Calculated properties

L10 MnGa [P4/mmm], (110) surface, 11.3 Å film by DFT-LDA => average distance from each atom to its closest neighbor 2.534 Å, height difference between the highest and lowest nuclei in the film 9.626 Å, minimum atomic pair distance r_min 2.490 Å
In3Al3As5Sb [Cm], neutral Sb-on-In antisite defect (site 2 of 3), 36 atoms per supercell by GGA-PBE => mean radial shift ⟨Δr⟩ of the defect's first neighbours (negative if inward) 0.093 Å, maximum change in position of a host atom 0.205 Å
Sc3InN4 [P4/mmm] by PET-OMAD-S (machine-learned potential) => atomic volume 12 Å³/atom
LiGaSe2 [R3m], (11-20) surface, 6.1 Å film by GGA-PBE => surface energy per unit area 0.3 J/m2
LaRh3B [Pm-3m], P substituting for B, 1 in 8 by r2SCAN+SOC (remark: doubtful: it includes the strain energy of another functional's geometry) => substitutional energy -0.8 eV
CuAgInSn [P3m1], (11-20) face, 6.4 Å thick film by revPBE => DOS near EF (about ±0.2 eV) 0.390 states/eV per atom
HfTiGe2Si2 [F222], (110) face, 8.6 Å thick film by optB88-vdW (remark: doubtful: it includes the strain energy of another functional's geometry) => surface energy per unit area 2.0 J/m2
Sn3Se2Te [P-3m1] by HSE06@PBE (remark: doubtful: the gap is so narrow that the bands may be crossed or inverted) => computed band gap 0.0 eV
ZrTiCoSi2 [I-4m2] by r²SCAN => net magnetic moment μ 0.3 Bohr magnetons per atom
Rb2Sn2O3 [R-3m] by GGA-PBEsol => length of lattice vector a 6.114 Å, lattice parameter c 14.87 Å, theoretical density 4.723 g/cm^3, average distance from each atom to its closest neighbor 2.340 Å, average distance between Rb and its 6 nearest neighbours 3.050 Å; vs expt.: a = 6.086, c = 15.101 Å (diffraction)
HfTiO4 [I41md], (110) face, 4.7 Å thick film by SCAN => ionization energy 8.2 eV
Ba2PCl [R-3m], (11-20) face, 9.2 Å thick film by GGA-PBE => ionization energy 3.0 eV
NbCo2Al [P4/mmm], neutral Al-on-Co antisite defect, 32-atom supercell, referenced to the pure elements by GGA-PBE => energy of formation 0.4 eV
Ga3In2Sb5 [R3m], (11-20) surface, 6.7 Å film by SevenNet-0 (machine-learned potential) => surface energy per unit area 0.3 J/m2
hcp Cu [P63/mmc], (0001) surface, 8.3 Å film by GGA-PBE => work function 4.8 eV; vs expt.: Cu (fcc, Fm-3m): work function 4.4 eV (polycrystal)
Y2C2IBr [Cm], isolated sheet, 1 monolayer by PBE+D3(BJ) => energy of cleavage 0.3 J/m2